DFT results

formula; space group; observed; theory; cell volume per atom [Å³ per atom]
antifluorite Li2Te; Fm-3m; volume = 22.93 Å³/atom (diffraction); PBE; 24